At the transition-state theory on rev-vdW-DF2//r²SCAN+rVV10 (no better than guessing on published processes) level, the initial uptake of tetrakis(dimethylamido)hafnium after the inhibitor (dimethylamino)trimethylsilane (100 Pa; a layer with a one-molecule gap in each cell wherever it stays) on bare W(110) versus amorphous Si3N4 with 4.3 NH2 and 4.3 NH per nm² (precursor at 10 Pa) (remark: this method missed its lab check on sticking probabilities; first steps on ideal surfaces, not a film's selectivity; one patch of a glass that a learned potential made; the slab has a lower form; this approach missed its lab check on selectivity; uptake on W(110) may be too high) shows a log10 of the uptake rate on W(110) over that on Si3N4 (150 °C) of 3.5, a log10 of the uptake rate on W(110) over that on Si3N4 (250 °C) of 4.9 and a log10 of the uptake rate on W(110) over that on Si3N4 (350 °C) of 5.8.
According to HSE06-D3(BJ)//r²SCAN+rVV10, the etch step (*O)TiF3 + HF(g) + H2O(g) → *OH + H2O(g) + TiF4(g) (HF breaking the last Ti-O back bond, with H2O as the proton's relay; once the site has reacted with 2 HF; Ti in place of the reacting Si atom; the site also has a dative bond to *OH) on low-cristobalite SiO2(101) carrying 4.9 single silanol (≡Si–OH) sites per nm² (1.63 nm² cell) has a calculated gap of the thin slab with its surface states (before the step) of 5.86 eV, a highest occupied level of the slab (before the step, relative to vacuum) of -9.14 eV, a lowest unoccupied level of the slab (before the step, relative to vacuum) of -3.28 eV, a calculated gap of the thin slab with its surface states (after the step, with any gaseous product gone) of 7.46 eV, a highest occupied level of the slab (after the step, with any gaseous product gone, relative to vacuum) of -8.91 eV and a lowest unoccupied level of the slab (after the step, with any gaseous product gone, relative to vacuum) of -1.45 eV.
According to r²SCAN ΔSCF on r²SCAN+rVV10 geometries, a surface Zn atom (bonded to 3 O, and to O of the adsorbate; 1.6 Å below the adsorbate-free surface's top heavy atom) beside reacted acetic acid (split into C2H3O2 (on In and Zn) and H (on O)) on bare amorphous InGaZnO4 (coverage 0.86 per nm²) (remark: its lab check passed, but had no case like this; one small patch, and a learned potential made the glass; other products may be lower) has a core-level Zn 2p3/2 binding-energy shift (relative to the substrate's own line) of 0.54 eV, an initial-state part of the Zn 2p3/2 shift (relative to the substrate's own line) of 0.29 eV and a final-state (screening) part of the Zn 2p3/2 shift (relative to the substrate's own line) of 0.25 eV.
At the RPBE ΔSCF on r²SCAN+rVV10 geometries level, a Cl atom (in Cl3MoO; bonded to Mo, and to Ru of the surface) of the adsorbed product of the step MoOCl4 → MoOCl3* + Cl* on pristine ruthenium (0001) substrate (coverage 0.99 per nm²) (remark: its lab check passed, but had no case like this; the product may have lower forms) shows a core-level Cl 2p3/2 binding energy (from the Fermi level, calibrated to one measured line) of 198.96 eV.
At the r2SCAN meta-GGA level, LiRhGa2 in Fm-3m (remark: not checked against measurements) shows an electron-phonon coupling constant λ of 0.783, a transport electron-phonon coupling constant λ_tr of 0.827 and a logarithmic average phonon energy ω_log of 10.1 meV. When it is measured, the electron–phonon coupling constant is 0.52 (polycrystal, by McMillan's formula, inverted McMillan formula from Tc and the Debye temperature).
According to RPBE at r²SCAN's lattice, Al on Ti's site next to interstitial H in anatase TiO2 in I41/amd (charge 0, C1 symmetry) has a bond length H-O (at the defect) of 0.980 Å, a distance H···O (to the nearest acceptor that the defect's H faces) of 2.102 Å and a mean distance from Al to 5 O neighbours (for the defect's Al) of 1.896 Å.
According to harmonic transition-state theory on RPBE//rev-vdW-DF2, SiI2OC(CH3)(CHC(CH3)(O))* → SiIOC(CH3)(CHC(CH3)(O))* + I* on the Si-terminated (011) surface of MnP-type RhSi (b < a < c) (remark: the barrier may be too low, as DFT didn't follow the whole path) has a log10 of the forward rate constant in s⁻¹ (200 °C) of 9.6, a log10 of the forward rate constant in s⁻¹ (300 °C) of 10.0, a log10 of the forward rate constant in s⁻¹ (400 °C) of 10.4 and a log10 of the backward rate constant in s⁻¹ (300 °C, per site at unit coverages) of 4.8.
According to ωB97M-V//ωB97X-D3(BJ), gaseous AlMe(OiPr) (name: isopropoxo(methyl)aluminium) has a Al 3s share of the extra electron's orbital in the relaxed anion of 38 %, a Al 3p share of the extra electron's orbital in the relaxed anion of 31 %, a C 2p share of the extra electron's orbital in the relaxed anion of 11 %, a O 2p share of the extra electron's orbital in the relaxed anion of 4 %, a share of the extra electron's orbital in the relaxed anion that lies outside the free atoms' occupied shells of 9 % and a root-mean-square radius of the extra electron's orbital in the relaxed anion of 2.2 Å.
At the r²SCAN + T-matrix and Boltzmann transport level, Al on In's site in zinc-blende InP in F-43m (neutral, 1e20 defects/cm³) (remark: this method missed its lab check) shows a mean phonon-defect scattering rate from the force-constant change alone (0.5 THz) of 0.0053 ns⁻¹, a mean phonon-defect scattering rate from the force-constant change alone (1 THz) of 0.14 ns⁻¹, a mean phonon-defect scattering rate from the force-constant change alone (1.5 THz) of 2.0 ns⁻¹, a mean phonon-defect scattering rate from the force-constant change alone (2 THz) of 16 ns⁻¹ and a mean phonon-defect scattering rate from the force-constant change alone (3 THz) of 42 ns⁻¹.
At the a collision-limit estimate on PBE0-D3(BJ) level, the gas-phase reaction ZnMe(SiCl3) → ZnMe + SiCl3 (remark: not checked against measurements) shows a log10 of an upper bound on the high-pressure rate constant in s⁻¹ (200 °C) of -13.3, a log10 of an upper bound on the high-pressure rate constant in s⁻¹ (300 °C) of -7.8 and a log10 of an upper bound on the high-pressure rate constant in s⁻¹ (400 °C) of -3.9.
According to r²SCAN-D4/SMD//B3LYP-D4, the aqueous cleavage of the Si-Si bond of Si(OH)-Si under the dimer of a nine-atom cage cut from Si(100) and capped with H (a cluster model of silicon) by F⁻ (3 further explicit waters, etchant at 1 mol/L, associative path) (remark: this method missed its lab check; the change with temperature is unreliable) has a log10 of the Eyring rate per bond in s⁻¹ (80 °C, 1 mol/L of etchant) of 3.4.
At the r²SCAN on r²SCAN+rVV10 geometries level, reacted F2 (split into 2 × F (on Co)) on pristine cobalt (0001) substrate (coverage 1.19 per nm²) (remark: other products may be lower) shows a work function with the adsorbate of 5.28 eV.
According to rev-vdW-DF2//r²SCAN+rVV10, the removal of one surface atom as SiCl4(g) on Si(111) with a full top-site H termination (one H per top Si atom) after adsorbing 5.2 HCl per nm² (1.15 nm² cell) (remark: not checked against measurements; a rebuilt layer, which a real surface needn't reach; an upper bound) has a removal energy (at the easiest site found, with any ligands taken from the surface) of 1.45 eV.
According to r2SCAN meta-GGA, a Ga atom (bonded to 4 O; to 5 O without the defect; 2.76 Å from the defect) at interstitial H (charge +1; as a hydroxyl; nearest metals Ga at 2.4 Å, Ga at 2.4 Å, Ga at 2.7 Å, Ga at 2.8 Å and Ga at 3.2 Å) in amorphous In-Ga-Zn-O (In:Ga:Zn = 1:2:1) (remark: such values missed their lab check; a learned potential made the glass; includes a lasting rearrangement of the glass; the sign means little, as η is near 1) has a quadrupole coupling C_Q of ⁷¹Ga of -16.0 MHz and a field-gradient asymmetry η of 0.99.
According to ωB97M-V/SMD//B3LYP-D4, the aqueous cleavage of the Si-Si bond of SiH(OH)-SiH2 in the ring SiH(OH)(SiH2)4 (a cluster model of amorphous silicon) by HF2⁻ (3 further explicit waters, etchant at 1 mol/L, associative path) (remark: this method missed its lab check) has an electronic energy of the reactant complex relative to the separated reactants of -43.0 kJ/mol, an electronic energy of the first transition state relative to the separated reactants (Si-F forms) of -17.4 kJ/mol, an electronic energy of the first intermediate relative to the separated reactants (adduct) of -36.1 kJ/mol, an electronic energy of the second transition state relative to the separated reactants (Si-Si breaks) of -14.7 kJ/mol, an electronic energy of the second intermediate relative to the separated reactants (with the bond broken and a new group on the center) of -27.0 kJ/mol and an electronic energy of the third transition state relative to the separated reactants (2 H transfers) of -9.5 kJ/mol.
According to transition-state theory on HSE06-D3(BJ)//r²SCAN+rVV10 with a ωB97M-V cluster correction, the reaction H2S(g) → SH* + H* (dissociative adsorption) at the two atoms of one dimer (bare Ge and bare Ge) on otherwise H-terminated Ge(001)-(2×1) (2.56 nm² cell) (remark: r2SCAN+rVV10 missed its lab check on barriers) has a log10 of the rate of crossing the barrier in s⁻¹ (from the gas at 1 Torr, per free site, 300 °C) of 3.8, a log10 of the rate of crossing the barrier in s⁻¹ (from the gas at 1 Torr, per free site, 400 °C) of 3.6, a log10 of the rate of crossing the barrier in s⁻¹ (from the gas at 1 Torr, per free site, 500 °C) of 3.4, a log10 of the rate constant of crossing the barrier in s⁻¹ (from the adsorbed state, 300 °C) of 8.3, a log10 of the rate constant of crossing the barrier in s⁻¹ (from the adsorbed state, 400 °C) of 8.8 and a log10 of the rate constant of crossing the barrier in s⁻¹ (from the adsorbed state, 500 °C) of 9.2.
According to B2GP-PLYP-D3(BJ)//ωB97X-D3(BJ), the gas-phase dissociation YEtCl2 → YEtCl + Cl (remark: not checked against measurements) has a bond dissociation energy at 0 K of 5.48 eV.
At the r²SCAN+rVV10 level, a (111) superlattice of perovskite SrTiO3 and LaAlO3 (3 and 1 cation planes in turn, stress-free, space group P1, pseudocubic axes a ≤ b ≤ c) (remark: not checked against measurements; omits the quantum motion that keeps real SrTiO3 non-polar) shows a mean polar displacement of Ti along a of 0.024 Å, a mean polar displacement of Ti along b of 0.022 Å and a mean polar displacement of Ti along c of 0.022 Å.
According to HSE06 hybrid DFT, an N atom (bonded to 1 Al at 1.88 Å and 3 Ga at 1.91 to 2.03 Å; 0.8 Å into the Al0.25Ga0.75N from the interface at the N face (000-1) of Al0.25Ga0.75N) in a stack of SiO2/Al0.25Ga0.75N structure with polar interfaces (remark: one small model of the interface) has an intrinsic-atomic-orbital (IAO) charge of N (ground state) of -0.94 e.
According to scalar-relativistic MP2, the isolated neutral P–Nb diatomic system (lowest electronic state found, relative to the separate atoms) (remark: not checked against measurements; less sure, as one determinant describes the pair poorly) has an interaction energy (1.2 Å apart) of 43.46 eV.
At the optB88-vdW//rev-vdW-DF2 level, the splitting of surface-bound SiH2N(C(CH3)(NCH3))(CH3) into surface-bound SiHN(C(CH3)(NCH3))(CH3) and one hydrogen adatom on the CoSi(100) face terminated by both cobalt and silicon (remark: not checked against measurements) shows a reaction energy (each species adsorbed separately) of 0.48 eV.
At the r²SCAN+rVV10 level, a C atom (in CH3O3S, which has no bond to the surface; bonded to 3 H and S) of reacted MeSO3H (split into CH3O3S (with no bond to the surface) and H (on O)) on (111) surface of TiN with a full oxygen overlayer where the next nitrogen layer would lie and hydrogen on every third oxygen atom (coverage 1.08 per nm²) (remark: an idealized termination; other products may be lower) shows a bond length C-H of 1.09 Å, a bond length C-S of 1.76 Å and a height above the adsorbate-free surface's top heavy atom of 4.5 Å.
According to r2SCAN meta-GGA, Si-site Pt in 4H-silicon carbide in P63mc, hexagonal (on the hexagonal site of Si, net spin 3 μB at charge -1 and 2 μB at charge -2) (remark: such values missed their lab check) has an emission width at 0 K (hole capture at charge -2) of 0.32 eV.
At the r²SCAN+rVV10 level, Zr(NEtMe)4 adsorbed on bare α-Al2O3(0001) (coverage 0.73 per nm², intact) shows a shortest bond from adsorbate Zr to surface O of 2.39 Å, a shortest bond from adsorbate N to surface Al of 1.89 Å, a largest change in Zr-N bond length on adsorption of 0.313 Å, a largest change in C-N bond length on adsorption of 0.046 Å and a largest change in C-H bond length on adsorption of -0.019 Å.